Computed values

HISS gives Ti₂InGa (space group P4/mmm, No. 123) a volume of 17.0 Å³ per atom.

GFN1-xTB (tight binding) predicts that Ge₃Si₂C (space group I4̄m2, No. 119) has a volume of 19.7 Å³ per atom.

PET-OMat-S (machine-learned potential) predicts that SrCa₂Te₃ (space group P3̄m1, No. 164) has a volume of 34.5 Å³ per atom.

In experiments on unstrained Cu2ZnSnS4 (I-4), the volume is 20.02 Å³/atom (293 K, diffraction). DFT (PBEsol) gives stannite-type CZTS (uniaxial strain ε = +3% along [100]) a volume of 19.5 Å³ per atom.